DFT (r2SCAN) predicts that the Ca1 O3 (010) surface [Aea2] (9.1 Å thick layer) has a surface energy of 0.7 J/m².
PBEsol+D3(BJ) gives a sheet of Ge1 In1 Te3 [P-31m] (4 monolayers) an electron affinity of 4.7 eV.
DFT (r2SCAN) gives Li replacing Al in NiAs-type aluminum arsenide [P6_3/mmc] (substitution level 1/18) a substitution energy of 0.0 eV.
DFT-PBEsol gives Co3 Mn4 Ni1 [P4/mmm] a volume of 11 Å³ per atom.
DFT (r2SCAN) predicts that the La1 P1 Sc1 (100) surface [I4/mmm] (8.3 Å thick layer) has a mean distance to the nearest neighbour of 2.859 Å, a distance between the film's outermost nuclei of 6.663 Å and a shortest distance between two atoms of 2.681 Å.
HISS predicts that the NaCl-type strontium sulphide (110) surface (8.4 Å thick layer) has a calculated band gap of 3.5 eV. Experiment gives bulk SrS (Fm-3m) a band gap of 4.32 eV (an indirect gap, at an unstated temperature).
DFT (LDA) predicts that Br1 Cl1 H6 K4 Pd2 [Imm2] (remark: doubtful) has a hole mass (harmonic mean over directions) of 1.016 m_e.
DFT-PBEsol gives RbK3Cl8 [P1] (remark: doubtful) a hole mass (harmonic mean over directions) of 0.947 m_e.
DFT (LDA) gives the Al1 Cu1 Ge1 (110) surface [F-43m] (10.1 Å thick layer) a density of states within about 0.2 eV of the Fermi level of 0.373 states/eV per atom.
DFT (r2SCAN) gives Pb replacing In in In1 Mg2 Na1 Se4 [I-42m] (substitution level 1/5) (remark: doubtful) a calculated widest gap near the Fermi level of 1.158 eV.
TM predicts that a sheet of Se4 Tl4 Zr1 [C2/m] (1 layer thick) has an electron affinity of 3.3 eV.
SCAN gives O4 Pb1 Sr3 [Pm-3m] (remark: doubtful: the cell and its end members may not have kept one structure) an energy of mixing from SrO and PbO in the Fm-3m structure of -38.64 meV/atom.
PET-MAD-S 1.6 (machine-learned potential) predicts that Sb3 W2 [C2/m] has an elastic Debye temperature of 269.1 K.
WC predicts that a neutral Al-site vacancy (2-fold site) in Al5 Fe1 [I4/mcm] (supercell of 24 atoms, under aluminum-rich conditions) (remark: doubtful: it includes the strain energy of another functional's geometry) has a formation energy of 2.1 eV.
MACE-MPA-0 (machine-learned potential) gives the Ac1 H1 O1 (10-10) surface [R-3m] (7.2 Å thick layer) a surface energy of 0.9 J/m².
DFT (r2SCAN) predicts that Nb6WZn [I4/mmm] has a lattice constant a of 4.625 Å and a lattice constant c of 12.97 Å.
DFT-PBEsol gives Ni1 O4 Te1 [Imma] (remark: not the ground state) a largest spin moment on one atom of 1.528 μB.
v2-sregTM predicts that a neutral O-site vacancy in Ga1 O1 Sc3 [Pm-3m] (simulation box of 40 atoms) has a density of states within about 0.4 eV of the Fermi level of 0.704 states/eV per atom.
r2SCAN+SOC predicts that the (101) surface of BaNiAuP [P4/nmm] (11.0 Å film) has a density of states within about 0.2 eV of the Fermi level of 0.537 states/eV per atom.
r2SCAN+SOC predicts that neutral H at an interstitial site in As1 In3 S2 [Immm] (simulation box of 30 atoms) has a density of states within about 0.4 eV of the Fermi level of 0.240 states/eV per atom.
DFT (LDA) gives neutral interstitial Sc in Ga9 Sc2 Ti1 [P4/mmm] (24 atoms per supercell, pure elements as reference) (remark: doubtful: it includes the strain energy of another functional's geometry) a formation energy of 2.1 eV.
DFT-PBEsol predicts that the Ag1 Cu5 (110) surface [Amm2] (6.7 Å thick layer) has a surface energy of 1.6 J/m².
DFT (r2SCAN) gives Nb2 O8 Ti1 V1 [Imm2] a volume of 11 Å³ per atom.
DFT-PBEsol predicts that Bi1 Ga5 Sr5 [P-6m2] has a density of states within about 0.4 eV of the Fermi level of 0.322 states/eV per atom.
AM05 gives Cs1 H4 K1 Pd1 [I-4m2] a calculated smallest direct gap of 2.650 eV.
r2SCAN+SOC gives a neutral Mo-site vacancy in C1 Mo2 N2 Ta1 [P-6m2] (24 atoms per supercell, pure elements as reference) (remark: doubtful: it includes the strain energy of another functional's geometry) a formation energy of 3.4 eV.
HSE12 gives the Co1 Ir1 (10-11) surface [R-3m] (6.8 Å thick layer) (remark: doubtful: it includes the strain energy of another functional's geometry) a surface energy of 2.3 J/m².
r2SCAN+SOC gives Nb replacing Mo in Mo1 Ru5 [Amm2] (substitution level 1/6) a density of states within about 0.4 eV of the Fermi level of 0.852 states/eV per atom.
DFT (LDA) predicts that a sheet of Hf2 Se6 Zr1 [C2/m] (2 monolayers) has an electron affinity of 5.4 eV.
GW (G₀W₀@r2SCAN) gives S replacing O (next to 2 Cd and 2 Zn) in Cd1 O5 Zn4 [Imm2] (substitution level 1/15) a calculated widest gap near the Fermi level of 1.431 eV and a calculated gap between filled and empty levels of 1.431 eV.
DFT (r2SCAN) gives Te replacing Br in Br2 Cu1 Li4 N1 [Immm] (substitution level 1/10) a net spin moment of the cell of 1 μB and a largest spin moment on one atom of 0.116 μB.
r2SCAN+D3(BJ) gives As replacing Te (site 2 of 4) in S4 Te4 V1 W3 [P3m1] (substitution level 1/16) a density of states within about 0.4 eV of the Fermi level of 0.174 states/eV per atom, a spin polarisation near the Fermi level of -26.24 %, a net spin moment of the cell of 4.755 μB and a largest spin moment on one atom of 1.157 μB.